Computed values

[DFT (PBE)] tetragonal SrTiO3 [I4/mcm], -3.6% biaxial strain in the (001) plane: calculated band gap = 2.13 eV; vs experimental value: SrTiO3 (perovskite, I4/mcm): band gap = 3.25 eV (single crystal, 8 K, time-gated photoluminescence)
[DFT (PBEsol)] trigonal Al3NP2 [P3m1], in the unit cell of Ga3NP2: bulk modulus = 97 GPa
[MACE-MPA-0 (machine-learned potential)] tetragonal B12PbSn [P4/mmm]: volume = 10.4 Å³/atom
[DFT (PBEsol)] monoclinic InNaI2O6 [Pc], (001) biaxial strain, ε∥ = +1.5%, ε⊥ = 0: energy relative to the unstrained cell = 1.836 meV/atom, mean in-plane stress, positive in tension = 1.115 GPa
[DFT (PBEsol)] monoclinic Ti2ZrGeO8 [P2], uniaxial [010] strain of +1.5%: mean electron mass = 1.04 m_e
[DFT (PBEsol)] Mg3Al2N4 [C2/c], -0.75% biaxial strain in the (010) plane: lowest optical phonon at the zone centre (negative if imaginary) = 168.3 cm⁻¹, mean electronic relative permittivity = 4.891, long-wavelength refractive index (mean over directions) = 2.212
[PBE0] rhombohedral indium gallium zinc oxide [R3m], uniaxial [0001] strain of -4.5%: calculated smallest direct gap = 4.014 eV; vs experimental value: unstrained InGaZnO4 (R-3m): band gap = 3.27 eV (powder, optical gap)
[Stillinger-Weber (force field)] Cd2Zn2S3Se [P3m1], -1.5% biaxial strain in the (0001) plane (remark: without LO-TO splitting): top optical phonon = 453 cm-1
[EAM (force field)] Co3PdNi3 [R3]: elastic constant C44 = 52.09 GPa
[r2SCAN meta-GGA] tetragonal ordered Hf0.2Ti0.8N [I4/m], in the unit cell of HfZr4N5: mean distance to the nearest neighbour = 2.161 Å, mean distance from the Ti site to its 6 nearest neighbours = 2.290 Å
[PBE+D4] trigonal ordered Cd0.5Zn0.5O [P3m1] (remark: doubtful: the gap is so narrow that the bands may be crossed or inverted): calculated band gap = 0.03 eV
[PBE+D3] orthorhombic Ga2Zn2Au [Ccc2], (010) biaxial strain, ε∥ = -1.5%, ε⊥ = 0 (remark: doubtful: the k-mesh, or the interpolation on it, may be too coarse): density of states within about 0.2 eV of the Fermi level = 0.293 states/eV per atom
[DFT (PBE)] orthorhombic NiMnCoFe [Pmmm], +2% strain along the [100] axis, no transverse cell relaxation: net moment = 1.11 μB/atom; vs experimental value: unstrained NiMnCoFe (fcc, Fm-3m): saturation moment per atom = 0.19 μB (as-cast, not at 0 K)
[MS2] tetragonal SnPbAl2Mn2 [P4mm], in the unit cell of Mn2Al2PbGe: density of states within about 0.2 eV of the Fermi level = 0.310 states/eV per atom, spin polarisation near the Fermi level = -56.63 %, largest spin moment on one atom = 1.795 μB
[CHGNet 0.3.0 (machine-learned potential)] HfZrTi2Ge4Si4 [C222], +1.5% uniaxial strain along [010], other dimensions held: energy relative to the unstrained cell = 1.969 meV/atom, uniaxial stress, positive in tension = 2.523 GPa
[rSCAN] rhombohedral AlHgO2 [R-3m]: density of states within about 0.2 eV of the Fermi level = 0.345 states/eV per atom, mean Fermi velocity = 3.772 10⁵ m/s